Within HSE06, the (100) surface of In3BiSe (space group P2_1/m) (19.5 Å thick) is found to have a computed energy gap of 0.00 eV.
Within HISS, the (110) surface of Zr4CrZn3 (space group P4/mmm) (6.9 Å thick) is found to have a computed energy gap of 0.00 eV.
Experiment gives AgAlTe2 (I-42d) a band gap of 2.35 eV. chalcopyrite AgAlTe2 was studied in PBEsol, where its computed energy gap equals 1.10 eV.
Within PBEsol, Ir5InAl4 (space group P4/mmm) is found to have a computed energy gap of 0.00 eV.
The (10-11) surface of Fe2Sb3 (space group R-3c) (10.4 Å film) was studied in HSE06, where its computed energy gap equals 0.00 eV.
Within HSE06, the (10-10) surface of Mg6MnGa2 (space group P-62m) (6.9 Å thick) (remark: not the ground state) is found to have a computed energy gap of 0.00 eV.
Within HSE06, NbMoCr3C2 (space group Cm) is found to have a computed energy gap of 0.00 eV.
Within HSE06, Sr3Al2Si2 (space group Immm) is found to have a computed energy gap of 0.00 eV.